Computed values

Calculations on a 2D form of HfSSe with GGA-PBE yield a height between the outermost atoms of 3.016 Å, a lattice constant a of 3.724 Å and a mean distance from the Hf site to its 6 nearest neighbours of 2.628 Å.
Calculations on NbZrN2 [P-3m1] with PET-OMat-S (machine-learned potential) (remark: without LO-TO splitting) yield a top optical phonon of 445 cm-1.
With PET-OMat-S (machine-learned potential), we obtain for SnCuNi2 [P4/mmm] (P4/mmm order with 33% unlike pairs) an energy relative to the Fm-3m order of 100.7 meV/atom.
Calculations on ZnCdS2 [I-42d] with Stillinger-Weber (force field) yield a shear modulus (Hill average) of 34.01 GPa, a Young's modulus (Hill average) of 88.10 GPa, an elastic constant C11 of 110.8 GPa, an elastic constant C12 of 54.62 GPa, an elastic constant C13 of 51.94 GPa and an elastic constant C33 of 107.5 GPa.
Calculations on SnHfSe4 [P2/m] with PET-OMat-S (machine-learned potential) (remark: doubtful: it includes the strain energy of another functional's geometry) yield an energy of formation of -0.8 eV/atom.
Calculations on AlN (aluminum nitride) [P63/mmc] with r2SCAN+rVV10 yield a volume of 15 Å³/atom. In the lab, AlN (P63mc) shows a volume of 10.43 Å³/atom (diffraction).
Calculations on VSnSe4 [P-3m1] (-2.4% biaxial strain in the (0001) plane) with DFT-LDA (remark: doubtful: the average over energy may be far from the value at the Fermi level itself, and can even change the other way) yield a density of states within about 0.2 eV of the Fermi level of 0.454 states/eV per atom.
With PW91, we obtain for Ti3WSi4 [Pmmm] a density of states within about 0.2 eV of the Fermi level of 0.607 states/eV per atom.
Calculations on Ga3InSe2S2 [P3m1] (at 3 GPa) with PBE+D4 yield a hole mass (harmonic mean over directions) of 0.265 m_e.
Calculations on Ho5Co2Ni15Ge8 [Amm2] with GGA-PBE yield a lattice constant a of 4.032 Å, a lattice constant b of 24.97 Å and a lattice constant c of 8.769 Å.
Calculations on WTa [R-3m] with WC yield a density of states within about 0.2 eV of the Fermi level of 0.941 states/eV per atom and a mean Fermi velocity of 5.609 10⁵ m/s.
Calculations on cubic cerium dioxide with PBE+D3(BJ)+SOC yield a calculated band gap of 1.8 eV. As measured, CeO2 (Fm-3m) has a band gap of 3.23 eV (fluorite, diffuse reflectance).
With DFT-LDA, we obtain for Ru6MoW [P-6m2] (+1% biaxial strain in the (0001) plane) a calculated band gap of 0.0 eV.
With HSE06@PBE, we obtain for BiOCl (bismuth chloride oxide) [P4/nmm] (on the lattice of YOCl) a calculated smallest direct gap of 3.691 eV. Experiment gives unstrained BiOCl (P4/nmm) a smallest direct gap of 3.5 eV (298 K, optical absorption).
With PBEsol+D3(BJ), we obtain for Sn6PbSi3 [Cm] (-4.5% uniaxial strain along [100], other dimensions held) a density of states within about 0.2 eV of the Fermi level of 0.049 states/eV per atom.
Calculations on AuIn [P4/mmm] with GGA-PBEsol (remark: doubtful) yield a mean Fermi velocity of 10.13 10⁵ m/s.
Calculations on Ga5P3As2 [Imm2] with PET-OMAD-S+D3(BJ) (machine-learned potential) yield a lowest optical phonon at the zone centre (negative if imaginary) of 61.20 cm⁻¹.
With PBE+U, we obtain for Ba3RuNiO7 [I4mm] a largest spin moment on one atom of 1.580 μB.
With HSEsol, we obtain for MgCd2Se3 [Cmc21] a calculated smallest direct gap of 2.067 eV.
Calculations on Cd2SeS [P-4m2] (+1.5% biaxial strain in the (001) plane) with GW (G₀W₀@LDA) yield a calculated smallest direct gap of 1.338 eV.
With PET-MAD-S 1.6+D3(BJ) (machine-learned potential), we obtain for NaBiF4 (sodium bismuth fluoride) [R-3m] a bulk modulus of 50 GPa.
With GGA-PBEsol, we obtain for Ga5P2As3 [R3m] a lattice constant a of 3.939 Å, a lattice constant c of 48.24 Å, a density of 4.883 g/cm³ and a mean distance to the nearest neighbour of 2.396 Å.
With optB88-vdW, we obtain for HfWMo2N4 [P3m1] (at 10 GPa) a density of states within about 0.2 eV of the Fermi level of 0.353 states/eV per atom.
With GGA-PBE, we obtain for hexagonal lanthanum(III) chloride (-0.8% biaxial strain in the (0001) plane) a volume of 27 Å³/atom.